r2SCAN + SOC predicts that CaYAgTe₂Se (Cmcm, No. 63) has a r2SCAN band gap with spin-orbit coupling of 1.00 eV.
r2SCAN + SOC predicts that LiBr₃ (R-3m, No. 166) has a r2SCAN band gap with spin-orbit coupling of 1.20 eV.
r2SCAN + SOC predicts that K₂HgSnTe₄ (I-42m, No. 121) has a r2SCAN band gap with spin-orbit coupling of 0.57 eV.
r2SCAN + SOC predicts that C6H4N2S2 (P21/c) has a r2SCAN band gap with spin-orbit coupling of 2.70 eV.
r2SCAN + SOC predicts that Ca5P3H (P63/mcm) has a r2SCAN band gap with spin-orbit coupling of 0.99 eV.
r2SCAN + SOC gives BaCa₂ZnSe₄ (Cmcm, No. 63) a r2SCAN band gap with spin-orbit coupling of 2.05 eV.
r2SCAN + SOC gives Rb5Li6B11O22 (C2) a r2SCAN band gap with spin-orbit coupling of 4.99 eV.
r2SCAN + SOC predicts that C₁₂H₁₆N₂O₅ (P-1, No. 2) has a r2SCAN band gap with spin-orbit coupling of 3.19 eV.
r2SCAN + SOC gives SrMg₂Bi₂ (I4/mmm, No. 139) a r2SCAN band gap with spin-orbit coupling of 0.16 eV.
r2SCAN + SOC gives LaZrO₂N (Pnma, No. 62) a r2SCAN band gap with spin-orbit coupling of 2.06 eV. Experiment gives it a band gap of 2.8 eV.
r2SCAN + SOC gives Sr₂GaSbS₅ (Cmc2₁, No. 36) a r2SCAN band gap with spin-orbit coupling of 1.57 eV.
r2SCAN + SOC predicts that AgIrS₂ (R-3m, No. 166) has a r2SCAN band gap with spin-orbit coupling of 1.09 eV.
r2SCAN + SOC predicts that Li₂O₂ (P-6m2, No. 187) has a r2SCAN band gap with spin-orbit coupling of 2.34 eV. Experimentally, Li2O2 (P63/mmc) has an optical gap of 3.0 eV (powder, 295 K, UV/Vis diffuse reflectance).
r2SCAN + SOC predicts that Sr2NF (Fd-3m) has a r2SCAN band gap with spin-orbit coupling of 1.75 eV.
r2SCAN + SOC predicts that C₂₀H₁₆Cl₂N₄O₈Pt (P-1, No. 2) has a r2SCAN band gap with spin-orbit coupling of 2.57 eV.
r2SCAN + SOC predicts that RbHgIrCl₆ (P312, No. 149) has a r2SCAN band gap with spin-orbit coupling of 2.20 eV.
r2SCAN + SOC predicts that Ba₅(BO₃)₃Cl (C222₁, No. 20) has a r2SCAN band gap with spin-orbit coupling of 4.29 eV.
r2SCAN + SOC predicts that C₁₆H₂₆B₂N₂O₈ (P1, No. 1) has a r2SCAN band gap with spin-orbit coupling of 4.39 eV.
r2SCAN + SOC predicts that Rb₃AsF₆ (R3, No. 146) has a r2SCAN band gap with spin-orbit coupling of 5.46 eV.
r2SCAN + SOC gives CsRb4H5 (Immm) a r2SCAN band gap with spin-orbit coupling of 3.01 eV.
r2SCAN + SOC predicts that Li4HgAs2 (R-3m) has a r2SCAN band gap with spin-orbit coupling of 0.65 eV.
r2SCAN + SOC gives C₁₆H₁₈N₂O (P-1, No. 2) a r2SCAN band gap with spin-orbit coupling of 2.97 eV.
r2SCAN + SOC predicts that CsSiH₅ (Imma, No. 74) has a r2SCAN band gap with spin-orbit coupling of 2.54 eV.
r2SCAN + SOC gives Cs2AgAuH6 (I4/mmm) a r2SCAN band gap with spin-orbit coupling of 2.68 eV.
r2SCAN + SOC predicts that AgPtInO₄ (Imma, No. 74) has a r2SCAN band gap with spin-orbit coupling of 0.95 eV.
r2SCAN + SOC predicts that Pb₃Se₂At₂ (C2/m, No. 12) has a r2SCAN band gap with spin-orbit coupling of 0.62 eV.
r2SCAN + SOC gives KAgPdF₆ (P312, No. 149) a r2SCAN band gap with spin-orbit coupling of 1.38 eV.
r2SCAN + SOC predicts that Tl₂AgI₃ (R-3, No. 148) has a r2SCAN band gap with spin-orbit coupling of 2.40 eV.
r2SCAN + SOC predicts that C₁₀H₈Cl₂O₄ (P-1, No. 2) has a r2SCAN band gap with spin-orbit coupling of 3.52 eV.
r2SCAN + SOC gives Cu₂CrSe₄ (P-42m, No. 111) a r2SCAN band gap with spin-orbit coupling of 0.19 eV.
r2SCAN + SOC gives K₂LaNb₅O₁₅ (P4/mbm, No. 127) a r2SCAN band gap with spin-orbit coupling of 2.43 eV.
r2SCAN + SOC gives Ag₂Pb₃Br₈ (C2/m, No. 12) a r2SCAN band gap with spin-orbit coupling of 2.43 eV.